Simulation summary

| crystal | space group | functional | result | experimental value |
|---|---|---|---|---|
| CuMnTeI | I212121 | HSE06 | formation energy -0.53 eV per atom | - |
| CoV<sub>2</sub>H<sub>6</sub> | Immm | r2SCAN | volume 6.3 Å³ per atom | - |
| Rb2CaH4 | I4/mmm | r2SCAN | magnetic moment 0.00 μB per atom | - |
| Co<sub>6</sub>Ba<sub>4</sub>O<sub>13</sub> | I-43m | r2SCAN+U | calculated least direct gap 1.68 eV | - |
| Pt<sub>3</sub>Sc<sub>5</sub>C | P6<sub>3</sub>/mcm | r2SCAN | volume 17.5 Å³ per atom | - |
| NaMo<sub>2</sub>O<sub>13</sub>P<sub>3</sub> | P-1 | r2SCAN+U | volume 13.4 Å³ per atom | volume = 12.98 Å³/atom (diffraction) |
| Mg<sub>4</sub>BaGe<sub>2</sub> | P4<sub>2</sub>/mnm | PBE | volume 24.6 Å³ per atom | - |
| Au<sub>3</sub>KS<sub>2</sub> | P-3m1 | HSEsol | formation energy -0.45 eV per atom | - |
| BaZnC<sub>2</sub>O<sub>6</sub> | R-3 | PBE0 | calculated band gap 6.67 eV | - |
| Fe<sub>3</sub>Li<sub>5</sub>O<sub>8</sub> | Cmm2 | r2SCAN+U | formation energy -1.79 eV per atom | - |
| GdTeI<sub>6</sub> | P1 | r2SCAN | density 4.65 g/cm³; cohesive energy 2.53 eV/atom | - |
| RbICl | R-3 | PBE | volume 63.0 Å³ per atom | - |